Computed values

Cu₂Bi₄LaSr₃O₁₂ in P1 | r2SCAN+rVV10 | average volume per atom 15.6 Å3/atom
FrNdS₂O₈ in P-3 | r²SCAN | average volume per atom 19.3 Å3/atom
Sc5Ni2Al4 in Pbam | r²SCAN | average volume per atom 17.8 Å3/atom
SnNi₂Nb₂ in P4₂/mnm | r²SCAN | average volume per atom 15.3 Å3/atom
AuCoLaGe₂ in I-4m2 | r²SCAN | average volume per atom 19.3 Å3/atom
Cs2TaAt6 in I4/mmm | r2SCAN+rVV10 | average volume per atom 45.3 Å3/atom
Al₂Nb₂Ta in P4/mbm | r²SCAN | average volume per atom 17.0 Å3/atom
La3Al3Sn2 in Cmcm | r²SCAN | average volume per atom 28.1 Å3/atom
PrHo3S6 in P21/m | r²SCAN | average volume per atom 23.5 Å3/atom
DyRu2Si2 in I4/mmm | r²SCAN | average volume per atom 16.5 Å3/atom [expt.: volume 16.04 Å³/atom (diffraction)]
barium cobaltite (BaCoO₃) in C2 | r2SCAN+U | average volume per atom 12.8 Å3/atom [expt.: BaCoO3 (P-6m2): volume 13.11 Å³/atom (diffraction)]
Cs₃P₆N₁₁ in P4₁32 | r²SCAN | average volume per atom 15.2 Å3/atom